First-principles data

NiFeO(PO4) (space group C2/c)
functional: a study of an altermagnet's splitting in HSE06 (with r2SCAN+U's k-mesh correction)
average altermagnetic splitting ⟨ΔE⟩ from HSE06: 0.101 eV

Cu3MoCl6 (space group P31m)
functional: r2SCAN+U+rVV10
mean atomic volume: 21 Å³ per atom

cubic perovskite RbNiF3
functional: PBE
mean atomic volume: 14 Å³ per atom
measured: RbNiF3 (P63/mmc): volume 14.09 Å³/atom (diffraction)

LiYW2O8 (space group P2/c)
functional: r2SCAN
ρ: 6.73 g/cc
E_compound − E_competing phases: -13 meV/atom
cohesive energy per atom: 6.45 eV per atom
measured: density 6.73 g/cm³ (wolframite type, single crystal)

L21 Fe2VSi
functional: r2SCAN
bulk modulus K: 209 GPa

C40 NbSi2 (space group P6222)
functional: PBE
mean atomic volume: 15 Å³ per atom
measured: volume 14.60 Å³/atom (diffraction)

K2TlRhF6 (space group R3)
functional: PBEsol
E_f: -2.1 eV per atom

LaPdAsO (space group P4/nmm)
functional: PBE
magnetization M: 0.0 μ_B/atom

K2Ag4O3 (space group Imma)
functional: r2SCAN
ρ: 4.93 g/cc
E_compound − E_competing phases: 51 meV/atom
cohesive energy per atom: 3.01 eV per atom

SrNi3Rh2Sb3 (space group Cmcm)
functional: PBE
magnetization M: 0.0 μ_B/atom

Zr7Rh3 (space group P63mc)
functional: r2SCAN
magnetization M: 0.0 μ_B/atom

YCo4In (space group F-43m)
functional: r2SCAN
magnetization M: 1.1 μ_B/atom

ZrOsP (space group P-62m), ISPIN = 1
functional: PBE
G: 77 GPa
tensile modulus: 208 GPa

KLaTi2O6 (space group P4/mmm)
functional: r2SCAN+U
E_f: -3.4 eV per atom

perovskite CdSnO3
functional: r2SCAN
ρ: 7.65 g/cc
E_compound − E_competing phases: 9 meV/atom
cohesive energy per atom: 4.21 eV per atom
measured: density 7.615 g/cm³ (perovskite type, X-ray cell volume)

Rb2Mo3Se7 (space group P321)
functional: r2SCAN
E_f: -0.8 eV per atom